DFT results

1. InGaSb (space group P6₃/mmc): rVV10 near-Fermi-level density of states (DOS, window half-width ≈ 0.4 eV) 0.434 states/eV per atom, frequency of the highest optical mode at Γ in the computed cell 116.1 cm⁻¹
2. SrAuBi (space group F-43m): MGGAC near-Fermi-level density of states (DOS, window half-width ≈ 0.4 eV) 0.106 states/eV per atom
3. theta-MnN, +3% [110] uniaxial strain: r²SCAN+rVV10 near-Fermi-level density of states (DOS, window half-width ≈ 0.4 eV) 0.298 states/eV per atom, max. atomic spin moment ms 3.442 Bohr magnetons, uniaxial tensile stress (negative in compression) 6.381 GPa; vs measured: unstrained MnN (theta-MnN, tetragonally distorted NaCl type, I4/mmm): ordered moment 3.3 μB (for Mn, 300 K, neutron powder diffraction)
4. V₂Ni₄Al₃Ga₃ (space group I4/mmm): rVV10 near-Fermi-level density of states (DOS, window half-width ≈ 0.4 eV) 0.548 states/eV per atom